Simulation summary

We ran PBEsol on tetragonal CuKO (space group I4/mmm, #139) ((001) biaxial strain, ε = +3%) and found that its cell volume per atom is 20.1 Å3/atom. Measurements on unstrained CuKO (I4/mmm) find a volume of 19.82 Å³/atom (diffraction). When rhombohedral TlCs3F4 (space group R3m, #160) ((0001) biaxial strain, ε = -1%) is calculated with HSE06, the calculated lowest direct bandgap is 5.782 eV, the E(ε) − E(0) is 0.531 meV per atom and the mean biaxial stress (tension positive) is -0.310 GPa. When rhombohedral ordered Mg0.2Zn0.8O (space group R3m, #160) is calculated with PBEsol, the orientationally averaged effective hole mass (harmonic average) is 0.546 m_e, the GH is 40.69 GPa, the E_VRH is 111.3 GPa, the single-crystal elastic constant C11 is 214.8 GPa and the single-crystal elastic constant C12 is 112.4 GPa. We ran DD-PBE0+SOC on triclinic SrBO3 (space group P1, #1) and found that its calculated lowest direct bandgap is 8.325 eV. We ran PBEsol on RuAsP (space group Pmn21) (remark: doubtful) and found that its static dielectric constant ε0 is 33.9. When rhombohedral ordered In0.75Ga0.25As0.25Sb0.75 (space group R3m, #160) is calculated with PET-MAD-S 1.6 (machine-learned potential), the incompressibility is 46 GPa. We ran PBEsol on orthorhombic SnAgNi2 (space group Cmcm, #63) and found that its resistivity ρ at 300 K is 12.1 μΩ cm. We ran PBEsol+U on Cd2Gd2NiPtGe4 (space group C222) and found that its magnetization M is 1.42 Bohr magnetons per atom. When tetragonal BiIn2Ni4Ti4Sb (space group I-4, #82) ((001) biaxial strain, ε = -0.5%) is calculated with HSE06, the calculated lowest direct bandgap is 0.561 eV, the E(ε) − E(0) is 0.693 meV per atom and the mean biaxial stress (tension positive) is -1.294 GPa. When cubic AuPt2 (space group Fd-3m, #227) is calculated with PBEsol, the cell volume per atom is 16.7 Å3/atom. When cubic CdNaCs2F6 (space group Fm-3m, #225) ((001) biaxial strain, ε = +1.2%) is calculated with PET-MAD-S 1.6 (machine-learned potential), the frequency of the lowest Γ-point optical mode (negative values denote imaginary frequencies) is 61.37 1/cm. We ran r2SCAN on tetragonal ordered CaS0.75Se0.25 (space group P4/mmm, #123) and found that its lattice constant a is 4.073 Å, its c-axis length is 11.51 Å, its calculated density is 2.917 g/cm³, its mean NN distance is 2.845 Å, its shortest Se–neighbor distance in the first coordination shell is 2.880 Å and its distance from Se to its farthest first-shell neighbor is 2.938 Å. When monoclinic Nb2WC3 (space group Cm, #8) is calculated with PBEsol, the resistivity ρ at 300 K is 39.1 μΩ cm. We ran PBEsol on SrGaB2S2O4 (space group P-1) and found that its transverse elastic wave velocity in the polycrystal is 3.308 km/s and its θD from elastic constants is 460.4 K. When Ag3ZrF7 (space group Cm) is calculated with r2SCAN, the heat of formation is -2.49 eV atom⁻¹. When monoclinic Si3C (space group C2/m, #12) ((001) biaxial strain, ε = -0.75%) is calculated with r2SCAN (remark: without LO-TO splitting), the highest-frequency Γ mode without LO–TO splitting is 692 1/cm. When hexagonal BeRbAs (space group P-6m2, #187) is calculated with PET-OMAD-S (machine-learned potential), the frequency of the lowest Γ-point optical mode (negative values denote imaginary frequencies) is 89.79 1/cm, the isotropic average of the lattice thermal conductivity tensor at 300 K is 7.521 W m-1 K-1, the phonon thermal conductivity κph in the plane normal to c at 300 K is 10.15 W m-1 K-1, the κL,c(300 K) is 2.268 W m-1 K-1 and the mean phonon thermal conductivity κph at 300 K, excluding phonon-isotope scattering is 7.541 W m-1 K-1. We ran HISS on rhombohedral Ga4C3 (space group R-3m, #166) ((0001) biaxial strain, ε = +1.6%) and found that its calculated lowest direct bandgap is 2.660 eV, its E(ε) − E(0) is 8.506 meV per atom and its mean biaxial stress (tension positive) is 6.837 GPa. When rhombohedral HgSn4SeTe4 (space group R3m, #160) is calculated with HSE06 (remark: doubtful), the calculated lowest direct bandgap is 0.769 eV. When Pt9Cd2In (space group P-3m1) is calculated with PBEsol, the calculated bandgap energy is 0.00 eV. When Fe2Al3Ga (space group C2) is calculated with LDA (remark: doubtful: the gap is so narrow that the bands may be crossed or inverted), the calculated lowest direct bandgap is 0.625 eV. When tetragonal Al2Ru3W (space group P4/mmm, #123) ((100) biaxial strain, ε = -1%) is calculated with vdW-DF3-opt1, the N(E) within ~0.2 eV of EF is 0.519 states/eV per atom. When monoclinic Si3Se4 (space group C2/m, #12) is calculated with AM05 (remark: doubtful: it includes the strain energy of another functional's geometry), the heat of formation is -0.16 eV atom⁻¹. We ran PET-MAD-S 1.6 (machine-learned potential) on hR24-WB3 and found that its incompressibility is 297 GPa.